Computed values

Calculations on Mo₄InSe₈ (No. 216) with MACE-MPA-0 (machine-learned potential) (remark: without LO-TO splitting) yield an ω_max(Γ) of 291 1/cm.

With GGA-PBEsol, we obtain for GeSi7C8 (Pm) (remark: without LO-TO splitting) an ω_max(Γ) of 894 1/cm.

Calculations on hexagonal delafossite ScCuO₂ (ε_biax = -1.6% in the (0001) plane) with GGA-PBE (remark: without LO-TO splitting) yield an ω_max(Γ) of 715 1/cm.

Calculations on TiHfCN (No. 123) (ε_biax = +2.25% in the (001) plane) with GGA-PBE (remark: without LO-TO splitting) yield an ω_max(Γ) of 645 1/cm.

With SevenNet-l3i5 (machine-learned potential), we obtain for Co₄GeSi₃ (No. 4) (remark: without LO-TO splitting) an ω_max(Γ) of 424 1/cm.

In experiments on MoTe2 (P63/mmc) at ambient pressure, the highest zone-centre phonon is 290 cm⁻¹ (micro-Raman). Calculations on hexagonal molybdenum ditelluride (P = 1 GPa) with LDA (remark: without LO-TO splitting) yield an ω_max(Γ) of 294 1/cm.

In experiments on Cs2SnCl6 (Fm-3m), the highest zone-centre phonon is 308 cm⁻¹ (vacancy-ordered double perovskite, powder, Raman spectroscopy). Calculations on vacancy-ordered double perovskite cesium hexachlorostannate with LDA (remark: without LO-TO splitting) yield an ω_max(Γ) of 300 1/cm.

Calculations on Zn₅Se₄Te (No. 44) with optB88-vdW (remark: without LO-TO splitting) yield an ω_max(Γ) of 220 1/cm.

Calculations on Cu₂ScGaO₄ (No. 164) with SevenNet-l3i5 (machine-learned potential) (remark: without LO-TO splitting) yield an ω_max(Γ) of 730 1/cm.

Calculations on Sr2NiOsO6 (P4/mmm) with PET-OMat-S (machine-learned potential) (remark: without LO-TO splitting) yield an ω_max(Γ) of 722 1/cm.

Calculations on In₃GaSe₃S (No. 156) (P = 2 GPa) with r2SCAN+D3(BJ) (remark: without LO-TO splitting) yield an ω_max(Γ) of 290 1/cm.

Calculations on rock-salt vanadium carbide with GFN1-xTB (tight binding) (remark: without LO-TO splitting) yield an ω_max(Γ) of 429 1/cm.

Calculations on Sn₂SeTe (No. 166) with GGA-PBEsol (remark: without LO-TO splitting) yield an ω_max(Γ) of 128 1/cm.

Calculations on SrIn₂Ag (No. 123) (+3% uniaxial deformation along [100], cell otherwise fixed) with GGA-PBEsol (remark: without LO-TO splitting) yield an ω_max(Γ) of 128 1/cm.

Calculations on Pt₃NiGe₂Si₂ (No. 6) with PET-OMat-S (machine-learned potential) (remark: without LO-TO splitting) yield an ω_max(Γ) of 412 1/cm.

With PET-OMAD-S+D3(BJ) (machine-learned potential), we obtain for AgInPCl (No. 156) (ε_biax = +1.5% in the (101̄0) plane) (remark: without LO-TO splitting) an ω_max(Γ) of 344 1/cm.

Calculations on hcp Li (P63/mmc) with revPBE (remark: without LO-TO splitting) yield an ω_max(Γ) of 321 1/cm.

Calculations on CoAgAl₂ (No. 156) with MACE-MPA-0 (machine-learned potential) (remark: without LO-TO splitting) yield an ω_max(Γ) of 292 1/cm.

Calculations on Ti₂Ru₄AgAl₃ (No. 99) with PET-OMat-S (machine-learned potential) (remark: without LO-TO splitting) yield an ω_max(Γ) of 371 1/cm.

Calculations on CuAuSn₈ (No. 21) with GGA-PBEsol (remark: without LO-TO splitting) yield an ω_max(Γ) of 156 1/cm.

With GGA-PBEsol, we obtain for ZrTi₃O₈ (No. 10) (remark: without LO-TO splitting) an ω_max(Γ) of 791 1/cm.

Calculations on Sn₃PtS₈ (No. 166) (ε_biax = +0.8% in the (0001) plane) with GGA-PBEsol (remark: without LO-TO splitting) yield an ω_max(Γ) of 337 1/cm.

As measured, InSe (γ (3R), R3m) at ambient pressure has a highest zone-centre phonon of 225 cm⁻¹ (single crystal, A1 nonpolar mode, Raman scattering). Calculations on monoclinic indium monoselenide (P = 0.5 GPa) with PBE+D3(BJ) (remark: doubtful: this method may have relaxed the cell to another structure than the given one; without LO-TO splitting) yield an ω_max(Γ) of 209 1/cm.

Calculations on a sheet of molybdenum disulfide (MoS₂) (uniaxial strain of +1% parallel to the shortest primitive vector) with GGA-PBE (remark: without LO-TO splitting) yield an ω_max(Γ) of 457 1/cm.